DFT (r2SCAN) gives B2 YRh an average volume per atom of 19.9 Å^3/atom. Experimentally, YRh (Pm-3m) has a volume of 19.77 Å³/atom (diffraction).
DFT (r2SCAN) gives BaLa₂Ti₂O₇ in #139 an average volume per atom of 13.5 Å^3/atom.